DFT results

Task: estimate the GGA-PBEsol result for the neutral N vacancy (next to 1 In and 5 Sc) in Sc5InN6 (C2/m) (supercell size: 24 atoms).
Answer: calculated maximum bandgap in the neighbourhood of the Fermi energy 0.536 eV and calculated electronic gap between occupied and empty levels 0.000 eV

Task: estimate the HSE06@PBE result for Ga4Te2SeS (P3m1).
Answer: calculated maximum bandgap in the neighbourhood of the Fermi energy 0.884 eV and calculated electronic gap between occupied and empty levels 0.884 eV

Q: What does HSE give for the neutral Ti vacancy in tetragonal lead(II) titanate (supercell size: 30 atoms)?
A: The calculated maximum bandgap in the neighbourhood of the Fermi energy is 1.401 eV and the calculated electronic gap between occupied and empty levels is 1.216 eV.

Task: estimate the HSE result for a neutral Ge-on-Si antisite in Ge5Si (P63mc) (48-atom cell).
Answer: calculated maximum bandgap in the neighbourhood of the Fermi energy 0.441 eV and calculated electronic gap between occupied and empty levels 0.441 eV

Task: estimate the HSE06@PBE result for Sr2PbO4-type dicadmium stannate.
Answer: calculated maximum bandgap in the neighbourhood of the Fermi energy 1.984 eV and calculated electronic gap between occupied and empty levels 1.984 eV

Q: What does RPBE give for an O atom occupying a N lattice site (site 2 of 4) in alpha-trisilicon tetranitride (P31c) (1 in every 16 substituted)?
A: The calculated maximum bandgap in the neighbourhood of the Fermi energy is 4.274 eV and the calculated electronic gap between occupied and empty levels is 0.000 eV.
When undoped Si3N4 (P31c) is measured, the optical gap is 5.6 eV (powder, diffuse reflectance edge).

Q: What does HSE06@PBE give for a neutral H interstitial in NaH (I4/mmm) (under +0.5% of biaxial strain in the (001) plane, 32-atom cell)?
A: The calculated maximum bandgap in the neighbourhood of the Fermi energy is 2.414 eV, the calculated electronic gap between occupied and empty levels is 1.309 eV, the cell spin magnetic moment is 1 μ_B and the largest on-site spin moment is 0.065 μ_B.

Task: estimate the PBE+D3(BJ) result for an As atom occupying a Se lattice site (next to 3 Sb) in BiSbSe2Br2 (P21/m) (1 in every 8 substituted).
Answer: calculated maximum bandgap in the neighbourhood of the Fermi energy 0.814 eV and calculated electronic gap between occupied and empty levels 0.000 eV

Task: estimate the GGA-PBEsol result for the neutral Sc vacancy (site 2 of 2) in ordered Sc0.8In0.2N (C2/m) (supercell size: 30 atoms).
Answer: calculated maximum bandgap in the neighbourhood of the Fermi energy 1.073 eV and calculated electronic gap between occupied and empty levels 0.000 eV

Q: What does PBE+D3(BJ) give for the neutral H vacancy (site 1 of 2) in hexagonal H4NF (supercell size: 36 atoms)?
A: The calculated maximum bandgap in the neighbourhood of the Fermi energy is 3.772 eV and the calculated electronic gap between occupied and empty levels is 2.252 eV.

Q: What does HSEsol give for Na2SiO3 (disodium metasilicate) (Cmc21)?
A: The calculated maximum bandgap in the neighbourhood of the Fermi energy is 5.585 eV and the calculated electronic gap between occupied and empty levels is 5.585 eV.

Q: What does HSE06@PBE give for ordered Si0.5Ge0.5 (Amm2) (-1.2% biaxial strain in the (100) plane ({110} of the parent cubic lattice))?
A: The calculated maximum bandgap in the neighbourhood of the Fermi energy is 0.903 eV and the calculated electronic gap between occupied and empty levels is 0.903 eV.
Measurements on Si0.5Ge0.5 (alloy, amorphous) find an optical gap of 1.43 eV (film, hydrogenated a-Si,Ge:H, about 50 at.% Ge, magnetron sputtered, Tauc plot).

Task: estimate the LDA result for InCl (Cmcm).
Answer: calculated maximum bandgap in the neighbourhood of the Fermi energy 0.553 eV and calculated electronic gap between occupied and empty levels 0.553 eV

Task: estimate the LDA result for Cu substituting for Cd (next to 1 S and 3 Se) in Cd2Zn4S5Se (P3m1) (1 in 6).
Answer: calculated maximum bandgap in the neighbourhood of the Fermi energy 0.509 eV and calculated electronic gap between occupied and empty levels 0.000 eV

Task: estimate the GGA-PBEsol result for In2GaP3 (P3m1).
Answer: calculated maximum bandgap in the neighbourhood of the Fermi energy 0.519 eV and calculated electronic gap between occupied and empty levels 0.519 eV

Q: What does HSE give for a Br atom occupying a Se lattice site in ordered W0.25Mo0.75S1.5Se0.5 (Pmm2) (1 in every 4 substituted)?
A: The calculated maximum bandgap in the neighbourhood of the Fermi energy is 0.647 eV, the calculated electronic gap between occupied and empty levels is 0.000 eV, the cell spin magnetic moment is 1 μ_B and the largest on-site spin moment is 0.355 μ_B.

Q: What does r²SCAN give for SbNiO3 (R3)?
A: The calculated maximum bandgap in the neighbourhood of the Fermi energy is 1.722 eV and the calculated electronic gap between occupied and empty levels is 1.722 eV.

Task: estimate the PW91 result for AlN (aluminium nitride) (F-43m).
Answer: calculated maximum bandgap in the neighbourhood of the Fermi energy 3.351 eV and calculated electronic gap between occupied and empty levels 3.351 eV
Experimentally, it has a band gap of 5.34 eV (zincblende).

Q: What does HSE give for Ni substituting for In in ZnInAlO4 (Imma) (1 in 4) (remark: doubtful)?
A: The calculated maximum bandgap in the neighbourhood of the Fermi energy is 1.822 eV and the calculated electronic gap between occupied and empty levels is 1.822 eV.

Task: estimate the HSE06@PBE result for a N atom occupying an O lattice site (3-fold site) in M-yttrium orthoniobate (12.5% N doping).
Answer: calculated maximum bandgap in the neighbourhood of the Fermi energy 2.597 eV, calculated electronic gap between occupied and empty levels 1.841 eV, cell spin magnetic moment 1 μ_B and largest on-site spin moment 0.250 μ_B
In the lab, undoped YNbO4 (monoclinic fergusonite, C2/c) shows a band gap of 4.55 eV (powder, UV-vis diffuse reflectance).

Q: What does r²SCAN give for GeSiO4 (Cmmm)?
A: The calculated maximum bandgap in the neighbourhood of the Fermi energy is 4.058 eV and the calculated electronic gap between occupied and empty levels is 4.058 eV.

Q: What does HSE give for a Te atom occupying an I lattice site in K3ClI2 (P-3m1) (1 in every 8 substituted) (remark: doubtful: the cells may be in different spin or electronic states, so their differences needn't come from the stated change)?
A: The calculated maximum bandgap in the neighbourhood of the Fermi energy is 3.260 eV and the calculated electronic gap between occupied and empty levels is 0.000 eV.

Q: What does r²SCAN0 give for a neutral Ge-on-Si antisite defect (site 1 of 2) in Ge2Si (P3m1) (supercell size: 24 atoms)?
A: The calculated maximum bandgap in the neighbourhood of the Fermi energy is 1.855 eV and the calculated electronic gap between occupied and empty levels is 1.855 eV.

Q: What does PBEsol+D3(BJ) give for a Si atom occupying an Al lattice site in KAlGeO4 (P31c) (25% Si doping) (remark: doubtful: the moment doesn't fit the electron count, so bands are partly filled on this k-mesh)?
A: The calculated maximum bandgap in the neighbourhood of the Fermi energy is 2.240 eV and the calculated electronic gap between occupied and empty levels is 0.000 eV.

Task: estimate the GGA-PBEsol result for O substituting for N (site 2 of 3) in Sc4AlN5 (Immm) (10% O).
Answer: calculated maximum bandgap in the neighbourhood of the Fermi energy 0.374 eV and calculated electronic gap between occupied and empty levels 0.000 eV

Q: What does r²SCAN give for NiBi2TiS6 (R3) (remark: not the ground state)?
A: The calculated maximum bandgap in the neighbourhood of the Fermi energy is 0.595 eV and the calculated electronic gap between occupied and empty levels is 0.595 eV.

Q: What does GGA-PBEsol give for a neutral P-on-As antisite in Sc2AsPO8 (I-4m2) (48-atom cell)?
A: The calculated maximum bandgap in the neighbourhood of the Fermi energy is 3.953 eV and the calculated electronic gap between occupied and empty levels is 3.953 eV.

Q: What does AM05 give for the neutral N vacancy (site 2 of 2) in beta-trigermanium tetranitride (P63/m) (supercell size: 28 atoms)?
A: The calculated maximum bandgap in the neighbourhood of the Fermi energy is 0.386 eV and the calculated electronic gap between occupied and empty levels is 0.000 eV.

Q: What does r²SCAN give for Ga4AlSb5 (Cm)?
A: The calculated maximum bandgap in the neighbourhood of the Fermi energy is 0.787 eV and the calculated electronic gap between occupied and empty levels is 0.787 eV.
When Al0.2Ga0.8Sb (alloy, F-43m) is measured, the band gap is 0.94 eV (300 K, cast ingot, p-type 8.6e17 to 2.8e18 cm-3, optical).

Q: What does HSE give for Mg2ZnO3 (P-6m2)?
A: The calculated maximum bandgap in the neighbourhood of the Fermi energy is 3.646 eV and the calculated electronic gap between occupied and empty levels is 3.646 eV.

Q: What does GGA-PBEsol give for GaSc2Al3N6 (Amm2)?
A: The calculated maximum bandgap in the neighbourhood of the Fermi energy is 1.505 eV and the calculated electronic gap between occupied and empty levels is 1.505 eV.

Q: What does PBE+D3(BJ) give for neutral O in an interstitial position in zinc blende aluminium antimonide (supercell size: 54 atoms)?
A: The calculated maximum bandgap in the neighbourhood of the Fermi energy is 1.136 eV and the calculated electronic gap between occupied and empty levels is 1.136 eV.
Experiment gives undoped AlSb (zincblende, F-43m) a band gap of 1.6 eV (0 K).